First-principles data

When Mn5SeTe4 [I-4m2] is calculated with r²SCAN (remark: not the ground state), the heat of formation is -0.61 eV per atom.
We ran GGA-PBEsol on orthorhombic LaNiGaSi [Cmcm] and found that its lowest optical phonon frequency at Γ (imaginary shown as negative) is 80.43 cm^-1.
When NiPdSi2 [Pmc21] is calculated with DFT-LDA (remark: doubtful: it includes the strain energy of another functional's geometry), the heat of formation is -0.59 eV per atom.
When trigonal WMo3S2Se4Te2 [P3m1] is calculated with HSE06+D3(BJ) (remark: doubtful: it includes the strain energy of another functional's geometry), the heat of formation is -0.61 eV per atom.
When monoclinic Mg2CuHg3O6 [C2/m] is calculated with GGA-PBEsol, the N(E) within ~0.4 eV of EF is 0.240 states/eV per atom, the degree of spin polarisation around EF is -80.86 % and the largest atomic spin magnetic moment is 0.614 μB.
When orthorhombic Sc3CoAg2 [Cmmm] (-1.2% equibiaxial strain in (001)) is calculated with DFT-LDA, the theoretical energy gap is 0.00 eV.
We ran HSE on LiZrCoSi [F-43m] and found that its C44 is 105.2 GPa, its isotropic Poisson ratio (VRH) is 0.242, its polycrystalline P-wave velocity is 6.956 km s⁻¹, its polycrystalline transverse sound velocity is 4.060 km s⁻¹ and its elastic Debye temperature θD is 571.7 K.
We ran GGA-PBEsol on tetragonal La2CdZnAs2O2 [P-4m2] and found that its me* is 0.24 m_0.
We ran MACE-MPA-0 (machine-learned potential) on tetragonal InAl4P4As [I-4] (at the lattice parameters of GaAl4P4As) and found that its B0 is 107 GPa.
When Sr4Zr3O10 [I4/mmm] is calculated with SevenNet-l3i5+D3(BJ) (machine-learned potential), the heat of formation is -3.23 eV per atom.
When orthorhombic MgSn2ZnO4 [Imm2] is calculated with evGW0@r2SCAN, the theoretical energy gap is 2.91 eV.
When tetragonal zirconium silicon sulfide (ZrSiS) [P4/nmm] (-1% equibiaxial strain in (110)) is calculated with GGA-PBEsol, the cell volume per atom is 16.3 Å³ per atom. In experiments on unstrained ZrSiS (P4/nmm), the volume is 16.95 Å³/atom (diffraction).
We ran SevenNet-l3i5 (machine-learned potential) on YCuSn2S4 [P2/m] and found that its Voigt–Reuss–Hill shear modulus is 18.13 GPa, its Young's modulus E in the Hill approximation is 48.03 GPa, its isotropic Poisson ratio (VRH) is 0.324, its polycrystalline P-wave velocity is 3.820 km s⁻¹, its polycrystalline transverse sound velocity is 1.948 km s⁻¹ and its elastic Debye temperature θD is 230.2 K.
We ran GFN1-xTB (tight binding) on Ge6Si3C [R3m] (+1.2% biaxial strain in the (0001) plane) and found that its N(E) within ~0.2 eV of EF is 0.100 states/eV per atom.
We ran r²SCAN on hexagonal InCuAl2O4 [P-6m2] (ε = -2.25% along [11-20], all other strain components zero) and found that its total energy per atom referenced to zero strain is 6.239 meV per atom and its uniaxial stress (+ tensile, − compressive) is -8.081 GPa.
We ran GGA-PBEsol on PbMg2Se2Te [Immm] (+0.75% uniaxial strain along [001]) and found that its me* is 0.30 m_0.
We ran r²SCAN on orthorhombic Ag5Cu3 [Amm2] and found that its N(E) within ~0.2 eV of EF is 0.257 states/eV per atom.
We ran MACE-MPA-0 (machine-learned potential) on Co2Ag3Ir3 [Amm2] and found that its cell volume per atom is 14.9 Å³ per atom.
We ran GGA-PBEsol on orthorhombic Sr7In3O2 [Cmmm] (+1% [100] uniaxial strain) and found that its cell volume per atom is 27.9 Å³ per atom.
When orthorhombic Ru3CuPtNi7 [Pmmm] is calculated with vdW-DF2, the N(E) within ~0.4 eV of EF is 1.660 states/eV per atom.
When tetragonal MnIrCoAl [P4/nmm] is calculated with rVV10, the C13 is 159.9 GPa, the C33 is 271.6 GPa, the C44 is 120.9 GPa, the largest atomic spin magnetic moment is 3.034 μB, the MCA energy (positive for easy-axis anisotropy) is 0.187 meV per atom and the E_MCA/V (easy axis positive) is 2.287 MJ/m³.
We ran rVV10 on triclinic C28H12F4N4O2S2 [P-1] (at 1 gigapascals) (remark: without LO-TO splitting) and found that its ω_max(Γ) is 3138 cm^-1.
When trigonal W2V2STe7 [P3m1] (+1% equibiaxial strain in (0001)) is calculated with rev-vdW-DF2, the N(E) within ~0.4 eV of EF is 0.386 states/eV per atom, the degree of spin polarisation around EF is -9.03 %, the largest atomic spin magnetic moment is 0.862 μB, the total energy per atom referenced to zero strain is 1.995 meV per atom and the average in-plane normal stress (+ tensile, − compressive) is 1.411 GPa.
When monoclinic AgAuGa2O4 [C2] is calculated with r2SCAN+D3(BJ), the heat of formation is -1.13 eV per atom.